Formula  Symmetry  System  measured  Method  Result
Rh8W  I4/mmm  -  -  DFT (PBEsol)  lowest optical phonon at the zone centre (negative if imaginary) 139.2 cm⁻¹
RhRuZrMg  P4mm  Cu incorporated on the Mg sublattice, 1 in 8  -  HSEsol  density of states within about 0.4 eV of the Fermi level 0.343 states/eV per atom
Ta4CoSi  P4/mcc  (101) surface, 5.8 Å film  -  DFT (r2SCAN)  work function 4.22 eV
AlLiP2S6  -  Se incorporated on the P sublattice in a sheet, 1 in 8  -  SevenNet-l3i5+D3(BJ) (machine-learned potential)  substitution energy 2.39 eV
Pd4Co7Fe  P3m1  Zn incorporated on the Co sublattice (site 1 of 7), 14.3% Zn  -  DFT (PBEsol)  density of states within about 0.4 eV of the Fermi level 1.063 states/eV per atom; spin polarisation near the Fermi level -53.86 %; net spin moment of the cell 13.57 μB; largest spin moment on one atom 2.514 μB
HfTiCu2Ge4  P4mm  neutral Ti vacancy, 32-atom cell, from the pure elements  -  MACE-MPA-0 (machine-learned potential)  defect formation energy 2.41 eV
Ga2In3As2Sb3  R3m  (11-20) surface, 6.6 Å film  -  hybrid DFT (HSE06)  calculated smallest direct gap 1.033 eV
Fe3W2P  P63/mmc  -  -  DFT (r2SCAN)  energy of formation -0.09 eV/atom
Nb3V2CN4  P3m1  neutral Nb-on-V antisite (next to 3 C and 3 N), 40-atom cell  -  DFT (r2SCAN)  mean outward shift of the defect site's first shell of neighbours 0.050 Å; largest shift of a host atom 0.058 Å
AuAgK2S2  C2/m  (010) surface, 6.3 Å film  -  HISS  ionization energy 5.66 eV
MgO2  Pa-3  Mn incorporated on the Mg sublattice, 1 in 16  MgO2 (Pa-3): optical gap = 4.41 eV (nanostructure, UV-Vis absorption)  hybrid DFT (HSE06)  calculated widest gap near the Fermi level 4.814 eV; calculated gap between filled and empty levels 4.814 eV; net spin moment of the cell 5 μB; largest spin moment on one atom 4.414 μB
Cs2MoOBr5  I4mm  (100) surface, 7.5 Å film  -  hybrid DFT (HSE06)  calculated band gap 2.67 eV
OsRbCsO4  I-4  (100) surface, 13.2 Å film  -  mBEEF  ionization energy 4.32 eV
CoFe6  R-3m  -  -  PET-OMat-S (machine-learned potential)  bulk modulus 151 GPa
Al9Mg5  R-3m  neutral antisite Mg on the Al sublattice (site 2 of 3), 56-atom cell  -  mBEEF  density of states within about 0.4 eV of the Fermi level 0.400 states/eV per atom
CuPd5Se8  I-4m2  -  -  DFT (r2SCAN)  lattice constant a 7.429 Å; lattice constant c 10.51 Å